DFT results

Task: estimate the WC result for MgIn3 (space group #139) (on the lattice of TiIn3).
Answer: density of states within about 0.2 eV of the Fermi energy 0.369 states/eV per atom and Fermi velocity averaged over the Fermi surface 13.52 10⁵ m/s

Q: What does r2SCAN meta-GGA give for CoRh4Al5 (space group P4/m)?
A: The ΔHf is -1.0 eV atom⁻¹.

Q: What does PET-OMAD-S (machine-learned potential) give for Zr4PdAg (space group #97)?
A: The volume is 20 Å^3/atom.

Q: What does DFT (PBEsol) give for Ti6In2O (space group P4/mmm)?
A: The ΔHf is -0.8 eV atom⁻¹.

Task: estimate the r2SCAN+rVV10 result for hexagonal perovskite barium nickel trioxide (-1% uniaxial strain along [0001]).
Answer: calculated E_gap 1.7 eV

Task: estimate the PET-OMAD-S (machine-learned potential) result for BaNa2SnS2Se2 (space group #5).
Answer: wavenumber of the lowest-lying optical phonon at the Brillouin zone centre (negative if imaginary) 38.37 cm^-1

Q: What does PET-OMAD-S (machine-learned potential) give for NiAs-type BaO (space group P63/mmc)?
A: The single-crystal elastic constant C44 is 24.41 GPa, the νH is 0.326, the polycrystalline longitudinal sound velocity is 4.149 km s⁻¹, the shear sound speed (polycrystalline) is 2.110 km s⁻¹ and the θD from the mean sound velocity is 258.7 K.
In experiments on BaO (Fm-3m), the Poisson's ratio is 0.297 (isotropic average of measured elastic constants). In experiments on BaO (NaCl structure, Fm-3m), the Debye temperature is 291 K (from elastic constants, from measured elastic constants). In experiments on BaO (rock salt, Fm-3m), the longitudinal speed of sound is 4.489 km/s (280 K, adiabatic, Hill average of single-crystal constants, ultrasonic pulse) and the transverse speed of sound is 2.43 km/s (298 K, adiabatic, Hill average of single-crystal constants, ultrasonic pulse).

Task: estimate the DFT (PBEsol) result for Sr2Mg2Pd2SnGe3 (space group #5).
Answer: volume 21 Å^3/atom

Q: What does DSH+SOC give for YInSe2 (space group #160)?
A: The calculated min. direct gap is 2.443 eV.

Task: estimate the HSE06 hybrid DFT result for CsCuSe (space group P21/m).
Answer: calculated E_gap 2.8 eV

Task: estimate the HSE06 hybrid DFT result for ordered TaGe0.75Sn0.25 (space group #6) (remark: without LO-TO splitting).
Answer: highest phonon wavenumber at q = 0 (without LO–TO splitting) 238 cm^-1

Task: estimate the GFN1-xTB (tight binding) result for rutile ruthenium oxide (+3% biaxial strain in the (110) plane).
Answer: strain-induced change in total energy 18.34 meV per atom and average in-plane normal stress (+ tensile, − compressive) 8.787 GPa